Rh₅Ag₂ (I4/mmm) by PET-OMat-S (machine-learned potential) -> cell volume per atom 15 Å^3/atom
ZrRh2Ga (I4/mmm) by r2SCAN meta-GGA -> cell volume per atom 16 Å^3/atom
Ca3BN3 (P4/mmm) by GGA-PBEsol -> cell volume per atom 14 Å^3/atom; vs observed: volume 14.78 Å³/atom (diffraction)
ordered LiCl₀.₇₅Br₀.₂₅ (Pm3̄m) by BEEF-vdW -> cell volume per atom 18 Å^3/atom
AgLuFr₂Br₆ (Fm3̄m), uniaxial strain ε = +1.5% along [110] by PET-MAD-S 1.6 (machine-learned potential) -> cell volume per atom 35 Å^3/atom
zinc silicon phosphide (ZnSiP₂) (Cm) by HSE06 hybrid DFT -> cell volume per atom 19 Å^3/atom
Al4N3Sb (Cm) by DFT-LDA -> cell volume per atom 14 Å^3/atom
ordered PdIn₀.₅Ga₀.₅ (P4/mmm) by r2SCAN meta-GGA -> cell volume per atom 16 Å^3/atom
In₄AuAgNi₂Cu₂ (Cm) by PET-OMat-S (machine-learned potential) -> cell volume per atom 18 Å^3/atom
In₆N₂P₃As (P3m1) by BEEF-vdW -> cell volume per atom 24 Å^3/atom
VCsSSe₂ (P1̄) by r2SCAN meta-GGA -> cell volume per atom 30 Å^3/atom
Ca2PtAu5Al4 (Cmmm) by PET-OMAD-S (machine-learned potential) -> cell volume per atom 19 Å^3/atom
ordered PbS₀.₇₅Te₀.₂₅ (Cmmm) by GGA-PBEsol -> cell volume per atom 28 Å^3/atom
In₂Pt₂LaB (P4/mmm) by HSE06 hybrid DFT -> cell volume per atom 20 Å^3/atom
AlKS₂ (Ama2) by r2SCAN meta-GGA -> cell volume per atom 29 Å^3/atom
MgBe₄Se₄Te (Imm2) by HISS -> cell volume per atom 20 Å^3/atom